Q: What does r²SCAN give for cubic perovskite strontium ferrate(IV) (+3% biaxial strain in the (110) plane, other dimensions held)?
A: The magnetic moment per atom is 0.8 μB/atom.
Experiment gives unstrained SrFeO3 (Pm-3m) a saturation moment per atom of 0.7 μB (in a saturating field, 4 K, pulsed-field magnetization along [111]).